DFT results

IrNiCuAl [F-43m] was studied in HSEsol, where its calculated band gap equals 0.00 eV.

monoclinic Ge$_{5}$Mo$_{3}$Si [C2] was studied in HISS, where its calculated band gap equals 0.49 eV.

monoclinic As$_{4}$B$_{8}$P$_{3}$Sb [Pm] was studied in evGW0@r²SCAN, where its calculated band gap equals 1.38 eV.

Within SCAN, monoclinic Ag$_{2}$Al$_{2}$Se$_{3}$Te [C2] ((001) biaxial strain, ε$_{∥}$ = -3%, ε$_{⊥}$ = 0) is found to have a calculated band gap of 1.81 eV.

tetragonal Ag-Cu compound AgCu$_{7}$ [P4/mmm] was studied in r2SCAN meta-GGA, where its calculated band gap equals 0.00 eV.

Measurements on unstrained Al2S3 (α, P61) find a band gap of 4.1 eV (300 K). monoclinic Al$_{2}$S$_{3}$ (aluminum sulfide) [C2/m] ((001) in-plane biaxial strain of -1%) was studied in rVV10, where its calculated band gap equals 2.01 eV.

tetragonal Li$_{2}$AuH$_{5}$ (lithium gold hydride) [I4mm] was studied in CAM-B3LYP, where its calculated band gap equals 3.55 eV.

Within WC, tetragonal CS$_{3}$Y$_{4}$ [I4/mmm] is found to have a calculated band gap of 0.00 eV.

Experimentally, Ga3AlN4 (alloy, P63mc) has a band gap of 3.95 eV (film, 106 nm, 300 K, spectroscopic ellipsometry). Within DFT (PBEsol), cubic Ga$_{3}$AlN$_{4}$ (gallium aluminum nitride) [P-43m] (+1.6% strain along the [001] axis, no transverse cell relaxation) is found to have a calculated band gap of 2.16 eV.

Experimentally, CdIn2S4 (spinel, Fd-3m) has a band gap of 2.3 eV. CdIn2S4 [I-42m] was studied in DD-RSH-CAM, where its calculated band gap equals 2.84 eV.

Within HSE06 hybrid DFT, orthorhombic Mg$_{3}$ZnO$_{4}$ (magnesium zinc oxide) [Pmm2] (under 16 GPa) is found to have a calculated band gap of 3.88 eV.

orthorhombic CClN [Pmmn] was studied in HSE06+D3, where its calculated band gap equals 7.44 eV.